We ran MACE-MPA-0 (machine-learned potential) on Al3In3Ni4 [P2/m] (-1.2% uniaxial strain parallel to [100]) and found that its energy relative to the unstrained cell is 1.523 meV/atom and its uniaxial stress, positive in tension is -2.598 GPa. We ran MACE-MPA-0 (machine-learned potential) on NiMoWAl [F-43m] (remark: without LO-TO splitting) and found that its highest zone-center phonon is 238 cm⁻¹. When Tl2Ba2CuO6 [I4/mmm] (-0.5% uniaxial strain along [001]) is calculated with PET-OMAD-S (machine-learned potential), the volume is 15.6 Å³ per atom. In the lab, unstrained Tl2Ba2CuO6 (Cmce) shows a volume of 15.87 Å³/atom (diffraction). We ran MACE-MPA-0 (machine-learned potential) on Ru2TiSrSi2 [P4mm] and found that its elastic constant C44 is 11.99 GPa, its Poisson's ratio (Hill average) is 0.324, its longitudinal speed of sound in a polycrystal is 4.430 km/s, its transverse speed of sound in a polycrystal is 2.263 km/s and its elastic Debye temperature is 277.8 K.